How well do first-principles methods describe NaMo3O4(PO4)3 (P-1)?

Volume. In the lab it is 13.00 Å³/atom (diffraction). Calculations give 13.08 Å³/atom with r2SCAN+U.